Calculated properties

VNa2F6 (P-31m) / BLYP (remark: doubtful: it includes the strain energy of another functional's geometry) / formation energy from the elements: -2.96 eV atom⁻¹
HfWSi (Ima2) / LAK (remark: doubtful: it includes the strain energy of another functional's geometry) / formation energy from the elements: -0.38 eV atom⁻¹
Ba2SrSn3O9 (Cmmm) / r²SCAN / formation energy from the elements: -2.46 eV atom⁻¹
paraelectric LiNbO3 (R-3c) / WC (remark: doubtful: it includes the strain energy of another functional's geometry) / formation energy from the elements: -2.62 eV atom⁻¹ [experimental value: LiNbO3 (rhombohedral, R3c): formation enthalpy = -1342 kJ/mol (powder, 298 K, oxide melt solution calorimetry with thermochemical cycle)]
NbTaP2 (Imm2) / PBE / formation energy from the elements: -1.01 eV atom⁻¹
ZrSSe, freestanding sheet / PBE / formation energy from the elements: -1.46 eV atom⁻¹
AlB5P6 (P-6m2) / PBE+D3(BJ) / formation energy from the elements: 0.35 eV atom⁻¹
Co3MnNb2 (P6_3/mmc) / PBEsol / formation energy from the elements: -0.22 eV atom⁻¹
SnZnO2 (Imma) / optB88-vdW / formation energy from the elements: -1.35 eV atom⁻¹
In2SeS (R3m) / MACE-MPA-0+D3(BJ) (machine-learned potential) / formation energy from the elements: -0.55 eV atom⁻¹
BaSrRu2O6 (Amm2) / r²SCAN / formation energy from the elements: -1.91 eV atom⁻¹
NbTiC2 (R-3m) / PBE / formation energy from the elements: -0.79 eV atom⁻¹
Sn3CdO4 (P4mm) / LDA / formation energy from the elements: -1.25 eV atom⁻¹
In5P2AsN2 (Cm) / PBEsol / formation energy from the elements: -0.01 eV atom⁻¹
V8NiMn3O16 (Cm) / PBE+U / formation energy from the elements: -2.36 eV atom⁻¹
PtAg (P3m1) / vdW-DF-cx (remark: doubtful: it includes the strain energy of another functional's geometry) / formation energy from the elements: 0.02 eV atom⁻¹
Sc2Ge2Te5 (P-3m1) / LDA (remark: doubtful: it includes the strain energy of another functional's geometry) / formation energy from the elements: -0.66 eV atom⁻¹
NaAgAs (P63/mmc) / r²SCAN / formation energy from the elements: -0.21 eV atom⁻¹
Pb4IrPd3La2 (P4mm) / PBE / formation energy from the elements: -0.43 eV atom⁻¹
L12 YPd3 (Pm-3m) / AM05 / formation energy from the elements: -0.84 eV atom⁻¹ [experimental value: formation enthalpy = -316 kJ/mol (give or take 0.067, by direct synthesis calorimetry)]
NbInSr3O7 (I4mm) / SevenNet-l3i5 (machine-learned potential) / formation energy from the elements: -2.53 eV atom⁻¹
ReVS4, freestanding sheet / r²SCAN / formation energy from the elements: -0.89 eV atom⁻¹
ReW3O12 (Amm2) / PBEsol / formation energy from the elements: -2.06 eV atom⁻¹
Co3Ir (Cmmm) / LDA (remark: doubtful: it includes the strain energy of another functional's geometry) / formation energy from the elements: 0.10 eV atom⁻¹